First-principles data

MACE-MPA-0 (machine-learned potential) predicts that In2GaAs3 (Cm) has an E_f of -0.27 eV/atom.
GGA-PBEsol gives HgZnS2 (R3m) (remark: without LO-TO splitting) a top zone-centre optical mode of 324 cm-1.
DFT-LDA gives rhombohedral BiSb3Se4Te2 (#160) a theoretical direct band gap of 0.284 eV.
vdW-DF-cx predicts that rhombohedral Mg2PBr (#160) (on the lattice of Mg2PI) has a compression modulus of 11 GPa.
MACE-MPA-0 (machine-learned potential) gives orthorhombic W2MoN3 (#38) (-1% biaxial strain in the (001) plane) a strain energy Es of 5.297 meV/atom and an avg. in-plane stress (+ = tension) of -8.752 GPa.
DFT-LDA gives orthorhombic Ba2FeVO6 (#25) (-1.6% uniaxial strain along [100]) a total magnetic moment per atom of 0.37 μB/atom.
GGA-PBEsol gives trigonal CoZnO2 (#156) (P3m1 order with 17% unlike pairs) a maximum local spin moment of 2.440 μ_B.
r²SCAN gives In4AsSb3 (P-4m2) a compression modulus of 51 GPa.
r²SCAN gives orthorhombic Al3PAs2 (#44) (on the lattice of Ga3PAs2) a harmonic average of the effective mass of holes over crystal directions of 0.292 mₑ.
optB86b-vdW gives ScAlN2 (P4/mmm) an average volume per atom of 10.1 Å3/atom.
r²SCAN gives cubic Fe3Ni (#221) (on the lattice of Fe3Pt) a total magnetic moment per atom of 2.40 μB/atom.
DFT-LDA gives cubic CoCu (#221) (remark: doubtful: it includes the strain energy of another functional's geometry) an E_f of 0.29 eV/atom.
PBE+D3 gives cubic ordered Al0.75In0.25As (#215) (+1% uniaxial strain along [110], other dimensions held) a theoretical bandgap of 1.20 eV.
GGA-PBE gives cubic Y3Co3As4 (#220) a total magnetic moment per atom of 0.22 μB/atom.
DFT-LDA gives a sheet of HfZrS4 (+0.8% uniaxial strain along a shortest lattice vector) an E_vac − E_VBM of 6.51 eV.
PET-MAD-S 1.6 (machine-learned potential) gives monoclinic GaY2BAs4 (#6) an E_f of -0.72 eV/atom.
BLYP+D3 predicts that monoclinic ordered Cd0.5Hg0.5Cl2 (#12) has a polycrystalline shear modulus in the Voigt-Reuss-Hill approximation of 14.79 GPa and a Young's modulus E in the Hill approximation of 39.33 GPa.
PET-OMat-S (machine-learned potential) gives TaNbC2 (P-6) an average volume per atom of 12.3 Å3/atom.
GGA-PBEsol gives tetragonal LiInSe2 (#115) (remark: doubtful) a static dielectric constant κ of 9.4. As measured, LiInSe2 (orthorhombic, Pna21) has a static permittivity of 8.5.
rev-vdW-DF2 predicts that rock-salt VC (Fm-3m) (+2% biaxial strain in the (001) plane, other dimensions held) has a lowest Γ-point phonon frequency excluding acoustic modes (imaginary reported as negative) of 489.7 cm-1.
PET-OMAD-S (machine-learned potential) predicts that rhombohedral ordered ZnSe0.5Te0.5 (#166) has a lowest Γ-point phonon frequency excluding acoustic modes (imaginary reported as negative) of 18.22 cm-1.
GGA-PBE gives monoclinic Lu2GaAlO6 (#8) (remark: doubtful) a harmonic average of the effective mass of holes over crystal directions of 3.576 mₑ.
GGA-PBE gives B4 MgO a lowest Γ-point phonon frequency excluding acoustic modes (imaginary reported as negative) of 185.8 cm-1 and an ε∞ (isotropic average) of 3.027. Measurements on MgO (NaCl type, Fm-3m) find an electronic permittivity of 3.
WC predicts that hexagonal PtBi (#194) (on the lattice of PtSn) has a theoretical bandgap of 0.00 eV. Measurements on unstrained PtBi (B8_1, P63/mmc) find a band gap of 0 eV (a metal, no gap).
r²SCAN predicts that bcc Ta has an average volume per atom of 18.1 Å3/atom. Experimentally, it has a volume of 18.06 Å³/atom (diffraction).
GGA-PBE predicts that beta-Mg3As2 (+2% biaxial strain in the (10-10) plane, other dimensions held) has a conduction-band effective mass of 0.08 mₑ.
MEAM (force field) predicts that Mn (Fm-3m) (at 8 GPa) has an average volume per atom of 11.9 Å3/atom. In the lab, Mn (I-43m) at ambient pressure shows a volume of 12.21 Å³/atom (298 K, diffraction).
MEAM (force field) predicts that hcp Co (#194) (started as P-3m1) has an average volume per atom of 11.1 Å3/atom. As measured, Co (P63/mmc) has a volume of 11.07 Å³/atom (diffraction).
MACE-MPA-0 (machine-learned potential) gives Ti5CN4 (I4/m) (remark: without LO-TO splitting) a top zone-centre optical mode of 611 cm-1.
DFT-LDA predicts that rhombohedral Bi2Te3 (#166) (-0.8% biaxial strain in the (0001) plane) has an average volume per atom of 32.9 Å3/atom. Measurements on unstrained Bi2Te3 (R-3m) find a volume of 33.95 Å³/atom (diffraction).
GGA-PBEsol predicts that tetragonal PbSn4S5 (#139) (-2% uniaxial strain along [110]) has a strain energy Es of 4.995 meV/atom and a uniaxial stress (tension positive) of -3.385 GPa.
PBE+D3(BJ) gives ice VIII (H2O) (+0.5% biaxial strain in the (001) plane) (remark: without LO-TO splitting) a top zone-centre optical mode of 3449 cm-1. Experimentally, unstrained H2O (I41/amd) has a highest zone-centre phonon of 3477 cm⁻¹ (powder, 100 K, Raman scattering).